First-principles data

## fcc cobalt
PBE results
elastic constant C12: 174.7 GPa
elastic constant C44: 148.5 GPa
largest spin moment on one atom: 1.665 μB
experiment: C12 = 160 GPa (298 K), C44 = 92 GPa (298 K); Co (cubic close-packed (fcc), nanocrystalline, Fm-3m): ordered moment = 1.8 μB (film, 21.6 nm, for Co, 300 K, SQUID magnetometry)

## nickel (Ni) in Fm-3m, initial structure: Fmmm
LDA results
elastic constant C12: 212.1 GPa
elastic constant C44: 156.8 GPa
largest spin moment on one atom: 0.652 μB
energy relative to the fcc structure: 0.00 meV/atom
Poisson's ratio (Hill average): 0.308
longitudinal speed of sound in a polycrystal: 6.520 km/s
experiment: C12 = 147 GPa (cubic, single crystal, 298 K), C44 = 125 GPa (cubic, single crystal, 298 K), ordered moment = 0.62 μB (for Ni, neutron scattering), Poisson's ratio = 0.31 (293 K), longitudinal speed of sound = 5608 m/s (293 K, unmagnetised, soft)